InGa3Al4I16 in No. 3 / HSEsol / net moment: 0.0 μB per atom
YTiWO5N in No. 33, (210)-oriented surface / r2SCAN / surface energy: 1.3 J/m²
LaMoN3 in No. 161 / r2SCAN / volume: 13 Å³ per atom
B3O3N in R32 / r2SCAN / mean linear thermal expansion at 300 K in the full quasi-harmonic approximation by r2SCAN: 9.8 10⁻⁶/K / share of the positive part of the expansion at 300 K that modes with a negative Grüneisen parameter cancel, by r2SCAN: 8 %
zinc-blende HgSe in F-43m / r2SCAN+rVV10 / bulk modulus: 53 GPa [observed: bulk modulus 53.8 GPa]
Dy2MgSn2 in P4/mbm / r2SCAN / energy of formation: -0.7 eV per atom
HgBe3Te4 in No. 5, start: r²SCAN / GW (G0W0 from r2SCAN) / theoretical band gap: 2.8 eV
Na4GaVO4 in R-3m, pH: 7 / a Pourbaix diagram (r2SCAN, with tabulated energies of ions and oxides) / driving force to decompose in water at pH 7 and 1.23 V: 1.26 eV per atom / share of its atoms other than O and H that dissolve or leave as gas at pH 7 and 1.23 V: 83 % / volume of the solids with oxygen that it turns into at pH 7 and 1.23 V, over its own: 0.2
MnNi4Ga2Al in No. 166, (01-18)-oriented surface / r2SCAN / surface energy: 1.6 J/m²
BS in C2/m / HSE06 / theoretical band gap: 2.6 eV [observed: BS (rhombohedral layered r-BS, R-3m): band gap 3.1 eV (powder, 300 K, UV-visible absorption spectroscopy)]
β1-PdZn / r2SCAN / density: 10.22 g/cm³ / energy above competing phases: -69 meV/atom / cohesive energy: 3.37 eV/atom / states at Fermi level: 0.20 per eV per atom
alpha-copper molybdate, temperature: 200 / HSE06 / share of the heat-carrying phonons' scattering that is by four-phonon collisions at 200 K by the Boltzmann equation in HSE06: 20.6 % / free path beyond which half of the heat is carried at 200 K by the Boltzmann equation in HSE06: 22.5 nm